- Sn6GaGe8C3 (Cm, #8), dopants close together: r2SCAN meta-GGA lattice constant a 13.29 Å, lattice constant b 11.56 Å, lattice constant c 11.47 Å, shortest distance between the two Ga atoms 2.396 Å
- BeHg4Te5 (Cm, #8): DFT (PBEsol) volume 31.5 Å³ per atom
- Sn3PtS3Se5 (P3m1, #156): optB86b-vdW theoretical widest gap near the Fermi level 0.230 eV, theoretical gap between filled and empty levels 0.230 eV
- Ta3MoSi2 (Fmm2, #42), neutral Si(Mo) center, 36-atom cell, chemical potentials of the pure elements: r2SCAN meta-GGA defect formation energy 1.81 eV
- SrBiO3, (11-20) film, about 12 Å thick (on the ordered crystal's own axes), with Se for the outermost O: r2SCAN meta-GGA ionization potential 6.41 eV
- wolframite-type NiMoO4 (P2/c, #13), Co(Ni) center, 1-in-4 replacement: HSE06 hybrid DFT (remark: not the ground state) theoretical widest gap near the Fermi level 2.582 eV, theoretical gap between filled and empty levels 2.582 eV, net spin moment of the cell 9 μB, largest spin moment on one atom 2.656 μB [experimental value: undoped NiMoO4 (P2/c): band gap 1.7 eV (polycrystal, 295 K, optical reflectance edge)]
- Hg5S2Te3 (F222, #22), I(Te) center (site 1 of 2), 1-in-9 replacement: r2SCAN meta-GGA lattice constant a 6.361 Å, lattice constant b 6.365 Å, lattice constant c 31.68 Å, mean distance from the doped site to its 4 nearest neighbours 3.143 Å, change in volume per atom 1.754 %
- Sc10Ge4N3 (I4/mmm, #139): HSE06 hybrid DFT density of states within about 0.4 eV of the Fermi level 0.493 states/eV per atom
- HfSb (P213): HSE06 hybrid DFT density of states within about 0.4 eV of the Fermi level 0.343 states/eV per atom
- Pt8Cu (I4/mmm): EAM (force field) bulk modulus 280 GPa
- Mg2Cd3Se2Te3 (Imm2): SevenNet-0 (machine-learned potential) energy of formation -0.72 eV per atom
- FrAuI2Cl (I4/mmm), (100) surface, 4.1 Å film: HISS ionization potential 6.71 eV
- Zr2PdNi2, (100) film, about 10 Å thick (on the ordered crystal's own axes): HSE06 hybrid DFT theoretical band gap 0.00 eV
- Ir2Co, (110) surface slab, thickness ≈ 9 Å, indexed as {100} in the underlying cubic cell, Fe substituted for the outermost Co: r2SCAN meta-GGA density of states within about 0.2 eV of the Fermi level 1.210 states/eV per atom, spin polarisation near the Fermi level 9.74 %, largest spin moment on one atom 3.261 μB
- P2WO8 (P-1), S substituting for O (site 4 of 6), 1 in 32: MS0 (remark: doubtful: it includes the strain energy of another functional's geometry) substitution energy 3.77 eV
- (100)-oriented Sc2Se surface (Pnma, #62), 14.4 Å thick film: vdW-DF3-opt1 theoretical band gap 0.00 eV